formula	symmetry	case	method	remark	highest Γ-point phonon frequency [cm^-1]	experiment
Mg6TiO8	Fm-3m	-1% uniaxial strain along [001]	PET-OMAD-S (machine-learned potential)	without LO-TO splitting	644	-
MgHf2Pt4Zn	R-3m	-	hybrid DFT (HSE06)	without LO-TO splitting	280	-
wurtzite cadmium(II) sulfide	-	+1% biaxial strain in the (10-10) plane	DFT-PBEsol	without LO-TO splitting	292	CdS (F-43m): highest zone-centre phonon 246 cm⁻¹ (film, 4.1 nm, 100 K, in situ resonant Raman)
Mn2Pt2PdNi	P4mm	-	PET-OMat-S (machine-learned potential)	without LO-TO splitting	238	-